crystal, symmetry, case, theory, remark, result, expt.
LaCuAl2Ga, "I4mm, No. 107", +3% biaxial strain in the (001) plane, PBEsol+D3(BJ), -, "near-Fermi-level density of states (DOS, window half-width ≈ 0.2 eV) 0.299 states/eV per atom; elastic strain energy 13.87 meV atom⁻¹; average in-plane stress (tensile positive) 3.965 GPa", -
Cs2TeCl4I2, "I4/mmm, No. 139", at 4.5 GPa, HSE06 hybrid DFT, -, calculated minimum direct energy gap 2.229 eV, -
Sr2Ni3P4, "P-4m2, No. 115", on the lattice of Ca2Ni3P4, LAK, -, "near-Fermi-level density of states (DOS, window half-width ≈ 0.2 eV) 0.449 states/eV per atom", -
GaAl3P3As, Pm, -, HSE06 hybrid DFT, -, calculated E_gap 2.10 eV, -
1T-VS2, "P-3m1, No. 164", "+2.4% uniaxial strain along [11-20], other dimensions held", r2SCAN-L, -, "near-Fermi-level density of states (DOS, window half-width ≈ 0.2 eV) 0.407 states/eV per atom; Fermi velocity averaged over the Fermi surface 1.384 10⁵ m/s; spin polarization near E_F 72.23 %; largest single-site spin moment (m_max) 1.095 μ_B", -
Sc4N2O3, "C2/m, No. 12", -, GGA-PBEsol, -, formation energy from the elements -2.73 eV per atom, -
BeZn5O6, "P31m, No. 157", -, GGA-PBEsol, doubtful, static dielectric constant κ 9.6, -
Mg2HfZr3In6, "I4mm, No. 107", at 3 GPa, r2SCAN+SOC, -, calculated E_gap 0.00 eV, -
LiScO2, I-42d, -, r2SCAN meta-GGA, -, lowest optical-branch frequency at the BZ center (negative for an imaginary mode) 210.9 1/cm; ⟨ε_∞⟩ 3.348; long-wavelength index of refraction (isotropic average) 1.830; double refraction (n_e − n_o) 0.084, -
HfPd6Cd, "P4/mmm, No. 123", -, r2SCAN+SOC, -, "near-Fermi-level density of states (DOS, window half-width ≈ 0.2 eV) 0.651 states/eV per atom", -
GeSi8C, "R3m, No. 160", on the lattice of SnSi8C, r2SCAN meta-GGA, -, "near-Fermi-level density of states (DOS, window half-width ≈ 0.2 eV) 0.036 states/eV per atom", -
As4Se4Br3Cl, "Cm, No. 8", -, rVV10, -, atomic volume 26.2 A^3/atom, -
In3Al2P5, I-4m2, +2% biaxial strain in the (001) plane, r2SCAN meta-GGA, -, calculated minimum direct energy gap 1.621 eV, "In3Al2P5 (alloy, P63mc): band gap 2.23 eV (nanostructure, 300 K, photoluminescence)"
In2Ga3Al2Sb7, R3m, -, HSE06 hybrid DFT, -, calculated E_gap 0.44 eV, -
B3P2Sb, "P3m1, No. 156", +0.5% biaxial strain in the (0001) plane, r2SCAN meta-GGA, -, atomic volume 13.9 A^3/atom, -
IrRu3, "Imm2, No. 44", -, HSEsol+SOC, -, atomic volume 13.1 A^3/atom, -
Mg2LaCu2, "I4/mmm, No. 139", on the lattice of Mg2LaPt2, HSE06 hybrid DFT, -, calculated E_gap 0.00 eV, -
Ga3AlAs2P2, "Cmm2, No. 35", -, r2SCAN meta-GGA, -, formation energy from the elements -0.53 eV per atom, -
FeB-type LaSi, -, -, r2SCAN+rVV10, -, atomic volume 25.6 A^3/atom, volume 25.16 Å³/atom (diffraction)
SrMnGe, "P4/nmm, No. 129", -1% uniaxial strain along [001], AM05, -, calculated E_gap 0.00 eV, -
C4N6, "Cmce, No. 64", at 4 GPa, HSE06+D3(BJ), without LO-TO splitting, ω_max(Γ) 2427 1/cm, -
Co5IrNi3, "P31m, No. 157", -, HSE06 hybrid DFT, doubtful: the cell isn't fully relaxed, total magnetic moment per atom 1.52 μB per atom, -
RbIn2TlSe4, "P-6m2, No. 187", -, GGA-PBEsol, -, hole effective mass (harmonic mean over directions) 0.687 m_e; Voigt–Reuss–Hill shear modulus 20.05 GPa; Hill-averaged Young's modulus 51.99 GPa; C11 70.22 GPa; C12 32.40 GPa, -
purple plague (AuAl2), -, -, HSEsol+SOC, without LO-TO splitting, ω_max(Γ) 272 1/cm, -